DFT results

Crystal & Space group & System & Method & Calculated band gap [eV] & experimental value \\
\hline
orthorhombic Zr3TiPb2O4 & Amm2 & - & HSE & 0.0 & - \\
monoclinic hafnium oxide & - & (010)-plane biaxial strain: +2% & DD-PBE0 & 6.1 & unstrained HfO2 (monoclinic, P21/c): band gap 5.7 eV \\
tetragonal Hf2WRu & P4/mmm & - & HISS & 0.0 & - \\
cubic Cu2Si & Fm-3m & - & vdW-DF3-opt1 & 0.0 & - \\
tetragonal WCu2Ni & I4/mmm & - & HSE & 0.0 & - \\
orthorhombic Ta2Fe2Ir3Rh & Fmmm & - & HSE & 0.0 & - \\
trigonal Ti2SnSe6 & P-3m1 & in the unit cell of Hf2SnSe6 & r2SCAN+rVV10+SOC & 0.2 & - \\
Ti2VNi & P4/mmm & - & WC & 0.0 & - \\
Ca2LaBiO6 & R-3 & - & HISS & 5.0 & - \\
orthorhombic ScAl2N3 & Cmc21 & - & HSE & 3.9 & - \\
tetragonal LiYTe2 & I41/amd & - & HSE & 1.6 & - \\
rhombohedral Ga8As5Sb3 & R3m & in the unit cell of Al8As5Sb3 & optPBE-vdW & 0.0 & - \\
SrCd4 & I4/mmm & - & HSE & 0.0 & - \\
tetragonal LiCdPO4 & I-4 & - & evGW0@r2SCAN & 6.3 & - \\
hexagonal NaCaP & P-62m & - & GW (G0W0 from PBEsol) & 2.3 & - \\
orthorhombic Ca4Bi6O13 & Amm2 & P = 15 GPa & HSE & 2.7 & Ca4Bi6O13 (Amm2) at ambient pressure: band gap 2.82 eV (powder, diffuse reflectance) \\